Fe2CoGa (F-43m) was studied in RPBE, where its lattice constant a equals 5.795 Å.
Experimentally, ScFe2 (P63/mmc) has a = 4.954, c = 8.104 Å (powder, energy-dispersive XRD at zero pressure). Within PBE+D3, C14 ScFe2 (P63/mmc) is found to have a lattice constant a of 4.848 Å and a unit cell dimension c of 7.957 Å.
When W18O49 (P2/m) is measured, a = 18.334, b = 3.786, c = 14.044 Å (diffraction structure determination, on the paper's own axes). Within optB86b-vdW, monoclinic tungsten violet oxide is found to have a lattice constant a of 14.100 Å, a unit-cell parameter b of 3.803 Å, a unit cell dimension c of 17.780 Å and a ∠(a, c) of 110.58 deg.
In the lab, Co2TiAl (Fm-3m) shows a = 5.849 Å. Within vdW-DF2, Heusler Co2TiAl (Fm-3m) is found to have a lattice constant a of 5.924 Å.
In the lab, CsGeI3 (R3m) shows a = 8.358, c = 10.61 Å (293 K, diffraction). Within rev-vdW-DF2, rhombohedral perovskite cesium germanium triiodide is found to have a lattice constant a of 8.350 Å and a unit cell dimension c of 10.493 Å.
When Cs2MgSn3Se8 (P212121) is measured, a = 7.905, b = 12.766, c = 18.474 Å (293 K, diffraction, on the paper's own axes). Within r2SCAN0, Cs2MgSn3Se8 (P212121) is found to have a lattice constant a of 7.982 Å, a unit-cell parameter b of 13.213 Å and a unit cell dimension c of 18.578 Å.
Experiment gives VPt2 (Immm) a = 2.73, b = 3.8, c = 8.323 Å (diffraction, on the paper's own axes). Within vdW-DF-cx, MoPt2-type VPt2 (Immm, no. 71) is found to have a lattice constant a of 2.717 Å, a unit-cell parameter b of 3.783 Å and a unit cell dimension c of 8.326 Å.
Within vdW-DF-cx, BaLa2In2Se7 (Pbam) is found to have a lattice constant a of 12.036 Å, a unit-cell parameter b of 12.822 Å and a unit cell dimension c of 4.190 Å.